Calculated properties

Calculations on CaLaNi$_{2}$C$_{4}$ (Amm2, No. 38) with r²SCAN yield a bulk modulus B of 127 GPa.

With r²SCAN, we obtain for LiMg$_{3}$Mn$_{2}$Te$_{6}$ (P1, No. 1) a formation enthalpy of -0.8 eV atom⁻¹.

With HSE06, we obtain for TlTbS$_{2}$ (R$\bar{3}$m, No. 166) (remark: 4f levels left out) a computed energy gap of 2.0 eV.

Calculations on BaMn$_{2}$P$_{2}$ (I4/mmm, No. 139) (double counting: following, kelvin: 600) with PBEsol+DMFT at 600 K, paramagnetic yield a paramagnetic DFT+DMFT gap of 0.0 eV, a largest screened local moment along one axis from paramagnetic DMFT of 4.4 μ_B and a max. local √⟨m_z²⟩ (DMFT) of 4.43 μ_B.

With HSE06, we obtain for PbGePo$_{2}$ (R3m, No. 160) a computed minimum direct band gap of 0.73 eV.

Calculations on CaBeSiO$_{4}$ (Cc, No. 9) with PBE yield a mean atomic volume of 11 Å³ per atom.

Calculations on MgB$_{2}$N$_{2}$ (R$\bar{3}$m, No. 166) with a learned potential, on a structure that the potential relaxed and DFT didn't yield a MLIP-relaxed volume (no DFT relaxation) of 7.17 Å³ per atom, a formation energy from a machine-learning potential on its own relaxed structure without DFT relaxation of -0.701 eV atom⁻¹ and a MLIP energy above competing phases (MLIP-relaxed structure, no DFT relaxation) of 364 meV/atom.

With r2SCANh, we obtain for Lu$_{3}$CuSiS$_{7}$ (P6$_{3}$, No. 173) a computed minimum direct band gap of 3.09 eV, a mass per unit volume of 6.02 g/cm3 and an energy above the convex hull of competing phases of 20 meV/atom.

Calculations on Mn$_{2}$BeSi$_{3}$ (I4$_{1}$md, No. 109) with r²SCAN yield a mass per unit volume of 5.35 g/cm3 and an E$_{coh}$ per atom of 4.32 eV atom⁻¹.

With HSE06, we obtain for MgH$_{2}$ (magnesium dihydride) (I4$_{1}$/amd, No. 141) a mean atomic volume of 11 Å³ per atom. Experimentally, MgH2 (P42/mnm) has a volume of 10.27 Å³/atom (diffraction).

Calculations on CsBrF (I4/mmm, No. 139) with HSE06 yield a computed energy gap of 3.9 eV.

With r2SCAN+rVV10, we obtain for Hf$_{2}$SnTeSe$_{4}$ (P3m1, No. 156) a formation enthalpy of -1.2 eV atom⁻¹.